DFT results

[rev-vdW-DF2] CdZnSSe in P-6m2: computed band gap Eg = 1.0 eV; vs measured: Cd0.5Zn0.5S0.5Se0.5 (wurtzite, P63mc): band gap = 2.43 eV (film, 300 K, optical transmission)
[DFT (PBE)] tetragonal SnSi4C5 in I-4m2, No. 119, sheared by +3.6% between the [100] and [001] axes: strain energy Es = 8.797 meV/atom, σ_shear = 6.782 GPa
[PET-MAD-S 1.6 (machine-learned potential)] orthorhombic Mg3Zn5Te8 in Pmm2, No. 25, 25% unlike-species pairs, Pmm2 ordering: energy relative to the Pmm2 ordering with 54% unlike pairs = -2.511 meV/atom
[DFT (PBE)] NiPt in I41/amd: ρ = 15.69 g/cm^3, mean nearest-neighbor separation = 2.645 angstrom, unit-cell edge length a = 3.741 angstrom, c = 7.678 angstrom, average Pt-site bond length (12 nearest neighbors) = 2.669 angstrom
[MACE-MPA-0 (machine-learned potential)] orthorhombic Ta2TiSi6 in C222, No. 21 (remark: without LO-TO splitting): highest optical phonon frequency at Γ = 409 cm-1
[PBE+D3(BJ)] trigonal TiS2 in P-3m1, No. 164: cell volume per atom = 18 Å³/atom; vs measured: volume = 19.14 Å³/atom (diffraction)
[PET-OMat-S (machine-learned potential)] trigonal Ga3AlSb2As2 in P3m1, No. 156: cell volume per atom = 27 Å³/atom
[DFT (PBEsol)] cubic Li2AuBi in F-43m, No. 216, at 5 GPa: mean density of states in a window of roughly ±0.2 eV centred on EF = 0.111 states/eV per atom